crystal; space group; expt.; functional; bulk modulus B0 [GPa]
jadeite (NaAlSi2O6); C2/c; bulk modulus 125 GPa (jadeite, isothermal, K' fixed at 5.0, P-V-T X-ray diffraction); r²SCAN; 139
alpha-Cl2Mg; -; -; r²SCAN; 16
MgGa2SiN4; Pmn21; -; r²SCAN; 193
BCSc; No. 194; -; r²SCAN; 231
Sc3Au4Zn2; Amm2; -; r²SCAN; 110
ZrAl2Ge; I4/mmm; -; OFR2; 113
pyrochlore Lu2Mn2O7; -; -; r²SCAN; 221
CsSrPO4; P21/m; -; r²SCAN; 31
Al2Ca3O6; No. 12; -; r²SCAN; 50
H2KO2Rb; No. 4; -; r2SCAN+rVV10; 31
Hg2Se2TeZn; No. 36; -; r2SCAN+rVV10; 52
SrLaMnTaO6; Pc; -; r2SCAN+U; 149
O8Sr3V2; No. 166; -; r2SCAN+rVV10; 96
Ti2Ta3W; P-1; -; r²SCAN; 182
Mn7(PO4)6; P-1; -; r2SCAN+U; 75
AsInO4; No. 88; -; r²SCAN; 162
InNaO8W2; No. 13; -; r²SCAN; 94
BaMn2O4; Pbcm; -; r2SCAN+U; 82
Fe2Mn3; No. 166; -; r²SCAN; 100
beta-C3N4; -; bulk modulus 417 GPa (single crystal, single-crystal XRD on decompression); r²SCAN; 429
F6LiRb2Tl; No. 225; -; r²SCAN; 45
S2Sr; No. 140; -; r2SCAN+rVV10; 56
BrCl2Na3; No. 164; -; r²SCAN; 26
Fe2GeO5; No. 2; -; r2SCAN+U; 143
Ba2Nb2O10Te; No. 61; -; r²SCAN; 82
Al5O6(BO3); Cmc21; bulk modulus 148 GPa (ceramic, 99% dense); r2SCAN+rVV10; 176
AsSbSe3; No. 62; -; r2SCAN+rVV10; 25
Hf3ZrN4; Pm-3m; -; r²SCAN; 279
H4K2Mg; No. 139; -; r²SCAN; 24
GaLaSe2; No. 166; -; r2SCAN+rVV10; 40
C18H14O2N4; C2/c; -; r2SCAN+D4; 13
AlNTi2; No. 194; bulk modulus 169 GPa (MAX phase); r²SCAN; 168